compound & symmetry & theory & average volume per atom [Å^3/atom] & experimental value \\
\hline
Ca4Sn2S3O5 & Pm & r²SCAN & 17.5 & - \\
ScAgTe2 & P-3m1 & PBEsol & 25.1 & - \\
Ti2MoP2 & P4/mbm & HSE06 & 13.8 & - \\
Ca6SnSiO2 & P4/mmm & PBEsol & 21.0 & - \\
IrRhCoCu & P3m1 & PBEsol & 12.7 & - \\
PtBiSb & P213 & PBEsol & 23.9 & - \\
PtRh3Al4 & Im-3m & PBEsol & 13.4 & - \\
InAl3P3Sb & Cm & r²SCAN & 23.8 & - \\
TaW3Mo2 & P4/mmm & HSE06 & 16.0 & - \\
Ba2Cu2BiS5 & C2/m & PBEsol & 22.6 & - \\
Sr2Zn3 & Cmce & PBEsol & 25.0 & - \\
gamma-copper iodide & - & BLYP & 31.3 & volume 27.74 Å³/atom (diffraction) \\
Li2HgBr4 & I-4 & PET-OMat-S (machine-learned potential) & 30.9 & - \\
Ba4SrPbCa2Se6S2 & P1 & PET-MAD-S 1.6 (machine-learned potential) & 31.3 & - \\
KRb3Cu2Au2Cl4Br8 & P-4m2 & r²SCAN & 29.9 & - \\
Ni7Ru & P-6m2 & r²SCAN & 11.1 & - \\
Ag4InSnSb2 & Pmm2 & PET-MAD-S 1.6 (machine-learned potential) & 22.6 & - \\
Rh2CoAl & Fm-3m & PBEsol & 12.8 & - \\
RbLiCdSe2 & I-4m2 & HSE06 & 27.5 & - \\
Si2AsNO & P21 & HSE06 & 15.6 & - \\
Ga2BiSbO8 & Cmmm & PBEsol & 11.3 & - \\
Pb4SnSe2Te3 & Cm & PBEsol & 30.9 & - \\
Bi3SbSeTe5 & Imm2 & r²SCAN & 32.8 & - \\
Cu2Ag2Al3 & P1 & LDA & 14.1 & - \\
IrRhPd & P-3m1 & PET-OMAD-S (machine-learned potential) & 14.0 & - \\
RhPS & P213 & PBEsol & 14.9 & - \\
NbVCo2 & P4/mmm & PBEsol & 12.5 & - \\
Rb2GeClBr3 & Immm & r²SCAN & 35.0 & - \\
AsSb2P3 & Cm & rev-vdW-DF2 & 24.3 & - \\
HfZrTaTe6 & Cm & rVV10 & 30.9 & - \\
TiTaNi2AlSi3 & Pmm2 & MACE-MPA-0 (machine-learned potential) & 13.6 & - \\
Ti3Ag & P4/nmm & PET-OMAD-S (machine-learned potential) & 16.6 & Ti3Ag (P4/mmm): volume 17.31 Å³/atom (diffraction) \\